formula	space group	system	observed	method	result
MgAl2S4 (magnesium aluminum sulfide)	I-4	gap: HSE06, wavelength: 589, thickness: 500	-	r2SCAN with independent particles and HSE06's gap	independent-particle electronic dielectric constant 4.28
Au	Fm-3m	-	volume 16.96 Å³/atom (diffraction)	r2SCAN	V/N 17.5 Å³ per atom